{"formula": "Cu2BeGeSe4", "sg": "I-42m", "xc": "DFT (r2SCAN)", "cell volume per atom [Å³/atom]": 20.3}
{"formula": "Cr2CoAl2Si4", "sg": "I4/mmm", "xc": "DFT (r2SCAN)", "mass per unit volume [g/cm3]": 5.05, "decomposition energy (negative if stable) [meV atom⁻¹]": 50, "cohesion energy [eV atom⁻¹]": 4.45, "DOS at EF [per eV per atom]": 0.09}
{"formula": "TaNb2SiB", "sg": "Pmc21", "xc": "DFT-PBE", "mass per unit volume [g/cm3]": 9.40, "decomposition energy (negative if stable) [meV atom⁻¹]": 59, "cohesion energy [eV atom⁻¹]": 7.23, "DOS at EF [per eV per atom]": 0.21}
{"formula": "LaI2 (lanthanum iodide)", "sg": "P63/mmc", "xc": "r2SCAN+rVV10", "calculated Eg [eV]": 0.64, "lab value": "LaI2 (I4/mmm): band gap 0 eV (metallic, no gap)"}
{"formula": "CsCuZnTe2 (cesium copper zinc telluride)", "sg": "I-4m2", "xc": "DFT-PBE", "cell volume per atom [Å³/atom]": 30.8}
{"formula": "Mn3O4", "sg": "I41/amd", "xc": "DFT (r2SCAN)", "formation energy [eV atom⁻¹]": -2.08, "lab value": "formation enthalpy -1386.6 kJ/mol (298 K)"}
{"formula": "GeI2", "sg": "Fd-3m", "case": "start: r²SCAN", "xc": "G₀W₀@r2SCAN", "minimum direct G0W0 band gap (r2SCAN starting point) [eV]": 3.34, "direct QP gap minus fundamental QP gap (G_0W_0 from r2SCAN) [eV]": 0.13, "lab value": "GeI2 (P-3m1): band gap 2.59 eV (optical measurement)"}
{"formula": "RhSb2", "sg": "P21/c", "xc": "DFT (r2SCAN)", "formation energy [eV atom⁻¹]": -0.51}
{"formula": "Na2Rh3PdB4 (sodium rhodium palladium boride)", "sg": "C2", "xc": "DFT (r2SCAN)", "net magnetization [μB/atom]": 0.00}
{"formula": "Co4H (cobalt hydride)", "sg": "I4/mmm", "xc": "DFT (r2SCAN)", "cell volume per atom [Å³/atom]": 9.1}
{"formula": "Pd3Br2Cl4", "sg": "P-1", "xc": "r2SCAN+rVV10", "net magnetization [μB/atom]": 0.00}
{"formula": "NaPd", "sg": "P-6m2", "xc": "DFT (r2SCAN)", "mass per unit volume [g/cm3]": 6.27, "decomposition energy (negative if stable) [meV atom⁻¹]": 72, "cohesion energy [eV atom⁻¹]": 2.65, "DOS at EF [per eV per atom]": 0.30}
{"formula": "CdMn2O3 (cadmium manganese oxide)", "sg": "Imm2", "case": "start: HSE06", "xc": "G₀W₀@HSE06", "QP energy gap Eg from HSE06-based G0W0 [eV]": 1.56, "smallest direct QP gap between same-spin bands from one-shot GW on HSE06 [eV]": 1.56, "spin splitting of the conduction band edge (HSE06+G0W0) [eV]": 0.00, "splitting between majority- and minority-spin valence band edges in HSE06-based G0W0 [eV]": 0.00}
{"formula": "Tl2Hg3Te4", "sg": "P42/nnm", "xc": "r2SCAN+rVV10", "net magnetization [μB/atom]": 0.00}
{"formula": "MgInBr3 (magnesium indium bromide)", "sg": "Pnma", "xc": "r2SCAN+rVV10", "mass per unit volume [g/cm3]": 4.47, "decomposition energy (negative if stable) [meV atom⁻¹]": 4, "cohesion energy [eV atom⁻¹]": 3.10}
{"formula": "NiAl2O4 (nickel aluminum oxide)", "sg": "Imma", "xc": "DFT (r2SCAN)", "net magnetization [μB/atom]": 0.00}
{"formula": "Sn9Si16O30S20", "sg": "P-1", "xc": "r2SCAN+rVV10", "shear modulus G [GPa]": 17, "modulus of elasticity [GPa]": 43}
{"formula": "CeAuGe", "sg": "P63mc", "xc": "DFT (r2SCAN)", "mass per unit volume [g/cm3]": 9.85, "cohesion energy [eV atom⁻¹]": 4.67, "DOS at EF [per eV per atom]": 0.13}
{"formula": "Tl4WO5 (thallium tungsten oxide)", "sg": "P21", "xc": "DFT (r2SCAN)", "mass per unit volume [g/cm3]": 7.25, "decomposition energy (negative if stable) [meV atom⁻¹]": 36, "cohesion energy [eV atom⁻¹]": 4.45}
{"formula": "EuTiO3 (europium titanium oxide)", "sg": "I4/mcm", "xc": "DFT (r2SCAN)", "cell volume per atom [Å³/atom]": 11.8, "lab value": "EuTiO3 (Pm-3m): volume 11.91 Å³/atom (diffraction)"}
{"formula": "Rb2HgF4", "sg": "Amm2", "xc": "hybrid DFT (HSE06)", "cell volume per atom [Å³/atom]": 19.6}
{"formula": "BaPdTe (barium palladium telluride)", "sg": "P63/mmc", "xc": "DFT (r2SCAN)", "calculated smallest valence-to-conduction band separation at the same k-point [eV]": 0.38}
{"formula": "K4Ag3O4 (potassium silver oxide)", "sg": "I4/mmm", "xc": "DFT (r2SCAN)", "cell volume per atom [Å³/atom]": 22.2}
{"formula": "LiScSnO4", "sg": "Imma", "xc": "DFT (r2SCAN)", "formation energy [eV atom⁻¹]": -2.60}